| Compound | Symmetry | System | Theory | Remark | Result | measured |
|---|---|---|---|---|---|---|
| Au7Ni2 | P-31m | - | LDA | - | calculated band-gap energy 0.00 eV | - |
| ordered In₀.₆₂₅Ga₀.₃₇₅Se | P3m1, no. 156 | +2% uniaxial strain along [11-20], other dimensions held | r²SCAN+D3(BJ) | - | average nearest-neighbor distance 2.573 Å; minimum first-shell distance around Se 2.507 Å; longest Se bond length in the first coordination shell 2.632 Å | - |
| Na2TlAsO4 | I-42m | on the lattice of Na2TlPO4 | MS1 | - | reciprocal of the direction-averaged inverse hole effective mass 1.173 m₀ | - |
| Ru₉Pt | P6̄m2, no. 187 | +3.6% shear strain between [1-100] and [11-20] | r2SCAN | - | average nearest-neighbor distance 2.621 Å; minimum first-shell distance around Pt 2.673 Å; longest Pt bond length in the first coordination shell 2.784 Å | - |
| ZnSiO₃ | R32, no. 155 | -0.5% biaxial strain in the (0001) plane | r2SCAN | - | average volume per atom 8.8 Å³/atom | unstrained ZnSiO3 (C2/c): volume 11.05 Å³/atom (diffraction) |
| Mg3HfTi2Ag6 | Cmmm | +1% uniaxial strain along [100] | PBEsol | - | electronic DOS in a window of about ±0.4 eV centered on the Fermi energy 0.712 states/eV per atom; spin polarization around the Fermi energy 5.69 %; maximum site-projected spin moment 0.797 Bohr magnetons; strain-induced change in total energy 0.262 meV atom⁻¹; uniaxial stress (tension positive) 0.717 GPa | - |
| Nb₃W₂Mo₃ | Immm, no. 71 | -1% biaxial strain in the (001) plane | r2SCAN | - | unit-cell parameter a 3.170 Å; b-axis lattice constant 4.470 Å; c 18.40 Å; mass per unit volume 11.90 g/cm³; average nearest-neighbor distance 2.725 Å; minimum first-shell distance around Nb 2.740 Å | - |
| SrLi₂O₂ | I4₁/amd, no. 141 | - | LDA | - | calculated band-gap energy 3.10 eV | - |
| Mn₃FeCo₄ | I4/mmm, no. 139 | - | PBEsol | doubtful | magnetic moment 0.00 μB per atom | - |
| Co₂B | P6₃/mmc, no. 194 | - | LDA | doubtful | average volume per atom 8.4 Å³/atom | Co2B (I4/mcm): volume 8.85 Å³/atom (diffraction) |
| Sc4As3N | Pm-3m | - | PET-OMat-S (machine-learned potential) | - | formation energy from the elements -1.17 eV per atom | - |
| LiLa₂AuO₂Se₂ | P4̄m2, no. 115 | - | PBEsol+D3 | without LO-TO splitting | top zone-centre optical mode 459 cm^-1 | - |